TaNbS6 (space group Pm) was studied in rev-vdW-DF2, where its formation energy per atom equals -0.88 eV per atom.
Within DFT (r2SCAN), Zn$_{2}$CaP$_{2}$ (space group P$\bar{3}$m1) is found to have a formation energy per atom of -0.85 eV per atom.
AuK$_{3}$CsSb (space group Cmcm) was studied in DFT (r2SCAN), where its formation energy per atom equals -0.45 eV per atom.
Re$_{2}$LuSi$_{2}$ (space group I4/mmm) was studied in DFT (r2SCAN), where its formation energy per atom equals -0.46 eV per atom.
BaPbSc2O5 (space group P4mm) was studied in DFT (r2SCAN), where its formation energy per atom equals -2.96 eV per atom.
Experiment gives Zn2BO4H (P21) a formation enthalpy of -3030 kJ/mol for Zn4B2H2O8, or -1.963 eV/atom (powder, solution calorimetry in hydrochloric acid). Zn$_{2}$BO$_{4}$H (space group P2$_{1}$) was studied in DFT (r2SCAN), where its formation energy per atom equals -1.84 eV per atom.
Within DFT-PBEsol, Al$_{6}$ZnLi (space group Fm$\bar{3}$m) is found to have a formation energy per atom of -0.03 eV per atom.
Within r2SCAN+rVV10, shandite-type Tl$_{2}$Pd$_{3}$S$_{2}$ is found to have a formation energy per atom of -0.42 eV per atom.
Within DFT-PBE, Os$_{2}$Y$_{3}$Ge$_{3}$ (space group Cmcm) is found to have a formation energy per atom of -0.65 eV per atom.
As measured, NiH (Fm-3m) has a formation enthalpy of -4.4 kJ/mol. NiH (nickel hydride) (space group P6$_{3}$mc) was studied in DFT (r2SCAN), where its formation energy per atom equals 0.01 eV per atom.
Within DFT (r2SCAN), In$_{3}$Th$_{4}$ (space group I$\bar{4}$3d) is found to have a formation energy per atom of -0.22 eV per atom.
Within r2SCAN+rVV10, Lu$_{3}$K$_{4}$SbSe$_{8}$ (space group R$\bar{3}$m) is found to have a formation energy per atom of -1.69 eV per atom.
Within DFT (r2SCAN), Na2TiF6 (space group P321) is found to have a formation energy per atom of -3.47 eV per atom.
In experiments on NH4Cl (solid, Pm-3m), the formation enthalpy is -314.4 kJ/mol (298 K). Within DFT (r2SCAN), ammonium chloride phase III is found to have a formation energy per atom of -0.66 eV per atom.
LuB$_{4}$ (lutetium tetraboride) (space group P4/mbm) was studied in DFT (r2SCAN), where its formation energy per atom equals -0.60 eV per atom.
Within r2SCAN+rVV10, VO2(ClO2) (space group Cc) is found to have a formation energy per atom of -1.34 eV per atom.
Within rev-vdW-DF2, OsSr$_{2}$N$_{3}$ (space group Immm) is found to have a formation energy per atom of -0.63 eV per atom.
Within DFT (r2SCAN), full-Heusler SnHfPd$_{2}$ is found to have a formation energy per atom of -0.71 eV per atom.
AuKTe (space group Pmma) was studied in DFT (r2SCAN), where its formation energy per atom equals -0.76 eV per atom.
Within r2SCAN+rVV10, IrLu$_{2}$H$_{3}$ (space group Immm) is found to have a formation energy per atom of -0.76 eV per atom.
AuLaSb (space group P$\bar{6}$m2) was studied in r2SCAN+rVV10, where its formation energy per atom equals -1.05 eV per atom.
Mn2Pd4InSn (space group R-3m) was studied in DFT (r2SCAN), where its formation energy per atom equals -0.55 eV per atom.
Within DFT (r2SCAN), KLiZnN$_{12}$ (space group I222) is found to have a formation energy per atom of 0.10 eV per atom.
Within DFT (r2SCAN), USrON$_{2}$ (space group Imma) is found to have a formation energy per atom of -2.12 eV per atom.
Within r2SCAN+rVV10, SrTiCl6 (space group R3) is found to have a formation energy per atom of -2.24 eV per atom.
Within r2SCAN+rVV10, Ba3Ge2SiO9 (space group C2/c) is found to have a formation energy per atom of -2.79 eV per atom.
Within DFT (r2SCAN), BeCsI$_{3}$ (space group R3m) is found to have a formation energy per atom of -1.12 eV per atom.
Within HSE06+D3, ZrSe$_{2}$ (zirconium diselenide) (space group P$\bar{3}$m1) is found to have a formation energy per atom of -1.54 eV per atom.
Within DFT (r2SCAN), CuSr$_{2}$AsF$_{2}$ (space group P6$_{3}$/mmc) is found to have a formation energy per atom of -2.54 eV per atom.
Within DFT (r2SCAN), Mg2AlB4 (space group Immm) is found to have a formation energy per atom of -0.01 eV per atom.
Ba2TaN3 (space group C2/c) was studied in r2SCAN+rVV10, where its formation energy per atom equals -1.37 eV per atom.
Hg$_{2}$PbSeS$_{2}$ (space group C2) was studied in HSE06+D3, where its formation energy per atom equals -0.35 eV per atom.